At the GFN1-xTB (tight binding) level, Ti4C3Pb [R-3m] shows a V/N of 12.2 Å³ per atom. At the r2SCAN level, Pb5S2SeTe2 [I4mm] (P = 1 GPa) shows a V/N of 30.4 Å³ per atom. At the HSE12 level, RhSn2 [Cmce] ((010) biaxial strain, ε = +1%) shows a V/N of 20.3 Å³ per atom. When unstrained RhSn2 (I4/mcm) is measured, the volume is 19.25 Å³/atom (diffraction). According to PBEsol, ZnGaF5 [Immm] has a V/N of 12.8 Å³ per atom.